Computed values

CaIn2P2 in P-3m1 | DFT-HSE06 | calculated band gap: 0.9 eV
hexagonal Al4SiC4 | DFT-r2SCAN | calculated band gap: 1.5 eV; vs measured: band gap = 2.4 eV (hexagonal, single crystal, UV-Vis-NIR transmittance)
Zr4CuP in I422 | DFT-r2SCAN | calculated band gap: 0.0 eV
Tl2SnS2 in Fddd | DFT-HSE06 | calculated band gap: 0.3 eV
BaCd2PbBi in Cmcm | DFT-HSE06 | calculated band gap: 0.0 eV
Rb2Na2BaP2 in P21/m | r²SCAN+rVV10 | calculated band gap: 1.1 eV
CaZnSn in F-43m | an optimally tuned hybrid with spin-orbit coupling | calculated band gap: 0.7 eV
Li2Hf(CN2)3 in R-3c | DFT-HSE06 | calculated band gap: 3.9 eV
GaTeCl in P1 | DFT-HSE06 | calculated band gap: 3.4 eV
BN in P-6m2 | DFT-HSE06 | calculated band gap: 5.1 eV; vs measured: BN (h-BN, P63/mmc): band gap = 5.9 eV (approximate)
CaCuTeI in P-3m1 | HSE06+D3 | calculated band gap: 2.4 eV
BaCu2SnS4 in P3121 | DFT-r2SCAN | calculated band gap: 0.8 eV; vs measured: band gap = 1.96 eV (powder)
CsPd2H4 in P4/mmm | DFT-r2SCAN | calculated band gap: 0.0 eV
columbite MgNb2O6 | r²SCAN+rVV10 | calculated band gap: 4.1 eV; vs measured: optical gap = 4.2 eV (single crystal, 15 K, optical absorption edge)
YCuTe2 in P3m1 | DFT-HSE06 | calculated band gap: 1.2 eV; vs measured: YCuTe2 (low-temperature trigonal, P-3m1): band gap = 0.6 eV (ceramic)
AgGe3SbTe5 in R3m | DFT-HSE06 | calculated band gap: 0.5 eV
SrCuScSe3 in Cmcm | DFT-HSE06 | calculated band gap: 1.6 eV
TlClO3 in R3m, start: r²SCAN | GW (G₀W₀@r²SCAN) | calculated band gap: 7.0 eV
BiTaO4 in P-1 | DFT-HSE06 | calculated band gap: 4.2 eV; vs measured: band gap = 3.06 eV (powder, UV-vis diffuse reflectance)
Ti3AlN in Pm-3m | DFT-r2SCAN | calculated band gap: 0.0 eV
Co2Ir7C in P-3m1 | DFT-r2SCAN | calculated band gap: 0.0 eV
AgRh(CO3)2 in R-3 | DFT-HSE06 | calculated band gap: 3.5 eV
willemite-II Si3N4 | DFT-HSE06 | calculated band gap: 5.5 eV; vs measured: Si3N4 (amorphous): band gap = 5.0 eV (approximate value)
RbInS2 in I-42d | r²SCAN+rVV10 | calculated band gap: 2.3 eV
SrCdSe2 in P3m1 | DFT-r2SCAN | calculated band gap: 1.3 eV
Na2SrHgAs2 in Pmc21 | DFT-HSE06 | calculated band gap: 0.2 eV
NaLi5Sb2 in P4/mmm | DFT-HSE06 | calculated band gap: 1.0 eV
GaAlCl4 in I41/a | DFT-HSE06 | calculated band gap: 5.3 eV
Pb2InNbO6 in Imm2 | DD-r²SCANH with spin-orbit coupling | calculated band gap: 4.3 eV
InTeI in R3m | DFT-HSE06 | calculated band gap: 1.8 eV
Ba2NdAlO5 in P21 | DFT-HSE06 (remark: 4f levels left out) | calculated band gap: 5.3 eV
K2S in Fm-3m | DFT-HSE06 | calculated band gap: 3.3 eV